Computed values

## GeMnSc [I4/mmm, #139]
SevenNet-l3i5 (machine-learned potential) results
bulk modulus B0: 112 GPa

## CeFSe [P4/nmm, #129]
SevenNet-l3i5 (machine-learned potential) results
E_form: -2.81 eV/atom

## C14H12CoN2O10 [P-1, #2], at 4 GPa
r2SCAN+rVV10 results
V/N: 8.0 Å3/atom
lab value: C14H12CoN2O10 (P-1) at ambient pressure: volume 9.77 Å³/atom (293 K, diffraction)

## MgS5Se3Zn7 [P3m1, #156]
SevenNet-0 (machine-learned potential) results
E_form: -0.83 eV/atom

## Ni5Rh4Ru [P3m1, #156], +0.75% biaxial strain in the (0001) plane
r2SCAN meta-GGA results
strain perpendicular to the (0001) plane: -0.552 %

## lakargiite (calcium zirconium trioxide), +2.4% biaxial strain in the (010) plane, other dimensions held
r2SCAN meta-GGA results
remark: doubtful: two programs disagree under PBEsol
E_strain: 17.27 meV atom⁻¹

## C6H6Se4 [P2_1, #4]
HSE06+D3 results
V/N: 14.9 Å3/atom

## Ge2Sc7Te2 [Imm2, #44]
PET-MAD-S 1.6 (machine-learned potential) results
remark: without LO-TO splitting
ω_max(Γ): 260 1/cm

## AuRh7 [Fm-3m, #225], -2.4% uniaxial strain along [110]
DFT (PBEsol) results
density of states N(E) averaged over approximately EF ± 0.2 eV: 1.596 states/eV per atom
E_strain: 10.01 meV atom⁻¹
uniaxial normal stress (compression negative): -10.14 GPa

## Zr4Rh4SbAs3 [P-43m], -0.75% uniaxial strain along [001]
PET-OMAD-S (machine-learned potential) results
V/N: 18.8 Å3/atom

## CGeSn [Ima2, #46], at 9 GPa
DFT (PBEsol) results
calculated band gap Eg: 0.00 eV

## BiHf2KO6 [R3, #146]
r2SCAN meta-GGA results
remark: doubtful: two programs disagree under PBEsol
bulk modulus B0: 114 GPa

## C4H9N [P2_1/c, #14], +4.5% shear strain between [100] and [010]
r2SCAN+rVV10 results
remark: doubtful: the cell may not be fully relaxed
orientationally averaged effective hole mass (harmonic average): 2.985 m_0

## C23H12F3NO6S4 [P-1, #2]
rVV10 results
electron effective mass m*: 4.64 m_0

## IrSb2 [Fm-3m, #225]
r2SCAN meta-GGA results
density: 10.78 g/cm3
average distance from each atom to its closest neighbor: 2.794 Å
lattice parameter a: 6.452 Å
avg. NN distance at the Sb site (4 neighbors): 2.794 Å
lab value: IrSb2 (P21/c): density 10.98 g/cm³ (300 K)

## Ag2Ga2ScSr [P-3m1, #164], +1.5% uniaxial strain along [0001]
DFT (PBEsol) results
V/N: 21.8 Å3/atom